Calculated properties

PET-OMAD-S (machine-learned potential) gives LaInAlGe2 in P3m1, trigonal (remark: without LO-TO splitting) a top zone-centre optical mode of 230 cm-1.
PBEsol gives ZrRh2Li in P4/mmm, tetragonal (+1.2% shear strain between [110] and [001]) (remark: without LO-TO splitting) a top zone-centre optical mode of 456 cm-1.
GFN1-xTB (tight binding) gives AgCu8 in I4/mmm (remark: without LO-TO splitting) a top zone-centre optical mode of 155 cm-1.
PBEsol gives WMoVCrC2 in P4mm, tetragonal (remark: without LO-TO splitting) a top zone-centre optical mode of 669 cm-1.
PBEsol gives Sr2SeTe in R3m, rhombohedral (remark: without LO-TO splitting) a top zone-centre optical mode of 164 cm-1.
PBEsol predicts that HfSiC2 in P63mc (at 2.5 GPa) (remark: without LO-TO splitting) has a top zone-centre optical mode of 852 cm-1.
PET-OMAD-S (machine-learned potential) gives MgZn3Se2Te2 in Amm2, orthorhombic (remark: without LO-TO splitting) a top zone-centre optical mode of 288 cm-1.
SevenNet-0 (machine-learned potential) predicts that LaNiO2 in P4/mmm, tetragonal (-1% biaxial strain in the (100) plane) (remark: without LO-TO splitting) has a top zone-centre optical mode of 454 cm-1.
PBEsol predicts that InGa3As4 in Pmm2, orthorhombic (-1% biaxial strain in the (010) plane) (remark: without LO-TO splitting) has a top zone-centre optical mode of 266 cm-1.
HISS predicts that Cr2O in P-3m1 (on the lattice of V2O) (remark: without LO-TO splitting) has a top zone-centre optical mode of 470 cm-1.
SevenNet-0 (machine-learned potential) predicts that ZrIrCu in Cmcm, orthorhombic (at 15 GPa) (remark: without LO-TO splitting) has a top zone-centre optical mode of 244 cm-1.
PBEsol gives MgAuZn2 in I4/mmm, tetragonal (on the lattice of MgPdZn2) (remark: without LO-TO splitting) a top zone-centre optical mode of 298 cm-1.
PBEsol gives θ-aluminum(III) oxide (at 3 GPa) (remark: without LO-TO splitting) a top zone-centre optical mode of 832 cm-1. In the lab, Al2O3 (corundum, R-3c) at ambient pressure shows a highest zone-centre phonon of 751 cm⁻¹ (ceramic, Raman backscattering).
r2SCAN gives TaNbBi2 in Pmm2, orthorhombic (-1% biaxial strain in the (010) plane) (remark: without LO-TO splitting) a top zone-centre optical mode of 210 cm-1.
r2SCAN gives ZnHfO3 in R3c, rhombohedral (remark: without LO-TO splitting) a top zone-centre optical mode of 758 cm-1.
MACE-MPA-0 (machine-learned potential) predicts that Mg4Sb2O in I4/mmm, tetragonal (on the lattice of Mg4Bi2O) (remark: without LO-TO splitting) has a top zone-centre optical mode of 323 cm-1.
PBEsol gives SnSi4 in I-4m2, tetragonal (remark: without LO-TO splitting) a top zone-centre optical mode of 468 cm-1.
PET-OMat-S (machine-learned potential) gives Y2RhNi in P4/mmm (remark: without LO-TO splitting) a top zone-centre optical mode of 204 cm-1.
PET-OMAD-S (machine-learned potential) gives SrAgIn2 in R3m, rhombohedral (remark: without LO-TO splitting) a top zone-centre optical mode of 158 cm-1.
HSE06 gives Ta2AuAl in I4/mmm (remark: without LO-TO splitting) a top zone-centre optical mode of 312 cm-1.
PBEsol predicts that B2AsN in P-4m2, tetragonal (+0.5% biaxial strain in the (001) plane) (remark: without LO-TO splitting) has a top zone-centre optical mode of 833 cm-1.
r2SCAN predicts that ScNi5 in F-43m (+1.6% biaxial strain in the (111) plane, other dimensions held) (remark: without LO-TO splitting) has a top zone-centre optical mode of 378 cm-1.
PET-OMAD-S (machine-learned potential) gives BAl3AsSb3 in R3m (remark: without LO-TO splitting) a top zone-centre optical mode of 543 cm-1.
r2SCAN predicts that CaCrF6 in R-3, rhombohedral (remark: without LO-TO splitting) has a top zone-centre optical mode of 633 cm-1.